{"compound": "rhenium ruthenium osmium boride (ReRuOsB₆)", "space_group": "Ama2, No. 40", "method": "r²SCAN", "net magnetic moment μ [μ_B/atom]": 0.00}
{"compound": "Ca₄(O₂)F₆", "space_group": "Cmmm, No. 65", "method": "BSE on r²SCAN", "X-ray linear dichroism (XLD) at the oxygen K edge [Mb]": 16.18, "energy of the first O K-edge peak below the conduction band minimum (BSE) [eV]": 5.9}
{"compound": "potassium sodium aluminum fluoride (KNa₁₁Al₄F₂₄)", "space_group": "R3, No. 146", "method": "a learned potential, harmonic, on a structure that the potential relaxed and DFT didn't", "frequency of the softest zone-centre optic mode with a machine-learning interatomic potential (negative when imaginary) [cm^-1]": 54, "maximum phonon frequency at Γ from a machine-learned interatomic potential (no NAC) [cm^-1]": 639, "phonon ω_min over cell-doubling q (ML potential, < 0 if imaginary) [cm^-1]": 47, "most negative phonon frequency (MLIP, 0 if no imaginary modes) [cm^-1]": 0, "MLIP maximum phonon frequency [cm^-1]": 684, "average vibrational frequency calculated with a machine-learned force field [cm^-1]": 288}
{"compound": "CoTiO3", "space_group": "R3c", "method": "r²SCAN", "formation enthalpy [eV/atom]": -2.45, "experimental value": "CoTiO3 (trigonal, R-3): formation enthalpy -1207.5 kJ/mol (298 K)"}
{"compound": "Ca₄LaBiTa₂O₁₂", "space_group": "P1, No. 1", "system": "temperature: 300", "method": "r²SCAN", "lattice thermal conductivity κL in the c direction at room temperature from the phonon BTE with the r2SCAN functional [W/(m K)]": 1.78}
{"compound": "LiGaS2", "space_group": "I-42d", "method": "r²SCAN+rVV10", "atomic volume [Å³ per atom]": 19.7, "experimental value": "LiGaS2 (Pna21): volume 19.90 Å³/atom (diffraction)"}
{"compound": "tetragonal scheelite BiVO₄", "space_group": "I4₁/a, No. 88", "method": "r²SCAN+D4", "atomic volume [Å³ per atom]": 12.6, "experimental value": "BiVO4 (Pbcn): volume 13.46 Å³/atom (diffraction)"}
{"compound": "CsBaSb", "space_group": "P-43m", "method": "r²SCAN", "theoretical direct band gap [eV]": 1.61}
{"compound": "magnesium zirconium nitride (Mg₃Zr₁₂N₁₆)", "space_group": "R3̄m, No. 166", "method": "r²SCAN, for the best-conducting or the mean polarisation", "lowest plasmon resonance energy (max-conductivity or avg. polarization) [eV]": 0.77}
{"compound": "strontium lanthanum silicide (Sr₇LaSi₁₆)", "space_group": "P6/mmm, No. 191", "method": "r²SCAN+rVV10", "absolute reflectance anisotropy between polarizations at 633 nm [points]": 50}
{"compound": "Cs₄OCl₂", "space_group": "Cmmm, No. 65", "method": "DD-r²SCANH with spin-orbit coupling", "difference between the lowest direct and fundamental band gaps (E_dir − Eg) in DD-r2SCANH [eV]": 0.15}
{"compound": "beryllium platinum telluride (Be₅PtTe₆)", "space_group": "P4̄m2, No. 115", "method": "HSE", "theoretical direct band gap [eV]": 2.19}
{"compound": "ScGa₃O₃N₂", "space_group": "P6₃/mmc, No. 194", "system": "temperature: 300", "method": "Boltzmann equation in PET-MAD, on a structure that the potential relaxed and DFT didn't", "Tr(κL)/3 at room temperature (BTE, ML interatomic potential) [W/(m K)]": 24.38, "κL along the highest-κL direction (BTE, MLIP, 300 K) [W/(m K)]": 28.75, "Boltzmann-transport lattice thermal conductivity κl along the poorest-conducting direction at room temperature from a machine-learned force field [W/(m K)]": 15.64, "ratio of largest to smallest principal lattice thermal conductivity at room temperature from the phonon Boltzmann equation with a machine-learnt potential": 1.84, "isotropic average of κl at room temperature in the absence of isotopic disorder (MLFF-based Boltzmann transport calculation) [W/(m K)]": 25.00, "MLIP-BTE average phonon linewidth normalized by frequency at room temperature [%]": 1.53}
{"compound": "titanium tin oxide (Ti₄Sn₅O₁₈)", "space_group": "P321, No. 150", "system": "(033̄2)-oriented surface", "method": "r²SCAN", "specific surface energy [J m-2]": 1.35}
{"compound": "Ti2NiB2", "space_group": "Cmmm", "method": "r²SCAN", "shear modulus [GPa]": 150.4, "E [GPa]": 365}
{"compound": "LaTaON₂", "space_group": "Pna2₁, No. 33", "method": "HSE06 with spin-orbit coupling", "Eg (HSE06+SOC) [eV]": 2.02, "VBM spin splitting (HSE06) [meV]": 2, "spin splitting at the bottom of the conduction band with the HSE06 hybrid functional [meV]": 22, "HSE06 k-linear spin-splitting coefficient at the CBM [eV Å]": 0.37, "proportion of Rashba-type spin texture at the CB edge calculated with HSE06 [%]": 19, "uniaxial spin fraction at the CB edge (HSE06) [%]": 89, "experimental value": "LaTaON2 (perovskite): optical gap 2.0 eV (powder, from absorption onset wavelength, diffuse reflectance)"}